Calculated properties

DFT-HSE06 gives the Cl_{Se} defect (site 1 of 3) in a sheet of In6 S2 Se3 Te1 (11.1% Cl-doped) (remark: doubtful: the k-mesh, or the interpolation on it, may be too coarse) a calculated largest gap near E_F of 2.005 eV.
B3LYP predicts that Sn substituting for As in chalcopyrite MgSiAs2 [I-42d] (3.12% Sn) has a calculated largest gap near E_F of 1.296 eV, a calculated E_LUMO − E_HOMO of 1.296 eV, a total magnetization of the cell of 1 μ_B and a largest on-site spin moment of 0.216 μ_B. When undoped MgSiAs2 (I-42d) is measured, the band gap is 1.83 eV.
HSE06+D3(BJ) gives the neutral Va_{Hg} defect in Cd1 Hg2 S3 [No. 5] (supercell of 24 atoms) a calculated largest gap near E_F of 2.050 eV and a calculated E_LUMO − E_HOMO of 2.050 eV.
DFT-PBEsol gives the Ag_{Mg} defect in sodalite-type Mg4P6N12S (25% Ag-doped) (remark: doubtful: the moment doesn't fit the electron count, so bands are partly filled on this k-mesh) a calculated largest gap near E_F of 4.016 eV and a calculated E_LUMO − E_HOMO of 0.000 eV.
DFT (LDA) predicts that the neutral Ar_{i} defect in O6 Po1 Pt1 Sr1 [No. 149] (supercell of 27 atoms) (remark: doubtful) has a calculated largest gap near E_F of 0.766 eV.
DD-r2SCANH predicts that Ti substituting for Sn in Cd2SnSe4 [I-4] (1 in 5) has a calculated largest gap near E_F of 2.364 eV and a calculated E_LUMO − E_HOMO of 2.364 eV.
DFT-HSE06 gives the Cd_{Sn} defect in La2 O7 Sn2 [No. 227] (1 out of 8) a calculated largest gap near E_F of 2.937 eV, a calculated E_LUMO − E_HOMO of 0.942 eV, a total magnetization of the cell of 2 μ_B and a largest on-site spin moment of 0.273 μ_B. In the lab, undoped La2 O7 Sn2 (pyrochlore, Fd-3m) shows a band gap of 4.5 eV.
sX-LDA gives cinnabar CdTe [P3121] a calculated largest gap near E_F of 0.738 eV and a calculated E_LUMO − E_HOMO of 0.738 eV. When CdTe (zinc blende, F-43m) is measured, the band gap is 1.5 eV.
DD-r2SCANH predicts that As1 Au2 Cs4 Sb1 [No. 38] has a calculated largest gap near E_F of 1.927 eV and a calculated E_LUMO − E_HOMO of 1.927 eV.
DFT-HSE06 gives Bi2 Cl1 Gd1 O4 [No. 123] a calculated largest gap near E_F of 2.315 eV, a calculated E_LUMO − E_HOMO of 2.315 eV and a largest on-site spin moment of 6.841 μ_B. In experiments on Bi2 Cl1 Gd1 O4 (P4/mmm), the band gap is 2.34 eV (powder, diffuse reflectance).
HISS predicts that the Co_{Zn} defect (site 4 of 7) in ordered Mg0.125Zn0.875O [No. 160] (1 out of 21) (remark: doubtful) has a calculated largest gap near E_F of 3.195 eV.
DD-r2SCANH gives B1 PbSe a calculated largest gap near E_F of 0.883 eV and a calculated E_LUMO − E_HOMO of 0.883 eV. In experiments on PbSe (Fm-3m), the band gap is 0.26 eV (NaCl type, at L).
DFT-PBEsol predicts that a neutral O vacancy (site 7 of 7) in MgZn6O7 [Cm] (28-atom cell) has a calculated largest gap near E_F of 1.521 eV and a calculated E_LUMO − E_HOMO of 1.521 eV.
DFT-PBEsol predicts that the As_{S} defect (next to 2 Cd and 2 Zn) in Cd3 S2 Se4 Zn3 [No. 6] (1 out of 4) has a calculated largest gap near E_F of 0.507 eV and a calculated E_LUMO − E_HOMO of 0.000 eV.
M06-SX predicts that As3 In7 P4 [No. 8] has a calculated largest gap near E_F of 1.097 eV and a calculated E_LUMO − E_HOMO of 1.097 eV.
DFT-HSE06 gives the neutral Va_{Y} defect in a sheet of Br3 Y1 (supercell of 32 atoms) a calculated largest gap near E_F of 2.827 eV, a calculated E_LUMO − E_HOMO of 2.196 eV, a total magnetization of the cell of 3 μ_B and a largest on-site spin moment of 0.379 μ_B.